Computed values

Crystal, Space group, Case, Functional, Remark, Calculated E_g [eV], observed
BaHfP2O8, C2/m, -, GLLB-SC, -, 8.4, -
Ti2Li, I4/mmm, on the lattice of Ti2Ag, HSE06, -, 0.0, -
orthorhombic LaMn₂Ge₂N, Cmmm, -2% biaxial strain in the (001) plane, HSE06, -, 0.0, -
tetragonal TaZnGaMg, I4̄m2, -, HISS, -, 0.0, -
FeNiP, P-62m, +5.4% shear strain between [11-20] and [0001], AM05+SOC, -, 0.0, -
cubic HfFe₂Sn, Fm3̄m, -, HISS, -, 2.2, -
rhombohedral ordered Cd₀.₈Hg₀.₂Te, R3m, at 8 GPa, DD-RSH-CAM, -, 1.7, "Cd0.8Hg0.2Te (alloy, F-43m) at ambient pressure: band gap = 1.05 eV (300 K, optical transmission)"
monoclinic ordered Cd₀.₂₅Hg₀.₇₅F₂, Pm, -, r2SCAN, doubtful: two programs disagree under PBEsol, 1.8, -
tetragonal YScIn₂N₄, P4mm, -2% uniaxial strain along [001], Hartree-Fock, -, 8.5, -
orthorhombic Nb₃Mo₃Al₂, Pmm2, -, HSE06, -, 0.0, -
LiBaSeH, P4/nmm, -, DD-RSH-CAM, -, 3.5, -
tetragonal ordered CsBaAs₀.₅Sb₀.₅, P4mm, -, PBEsol0, -, 2.0, -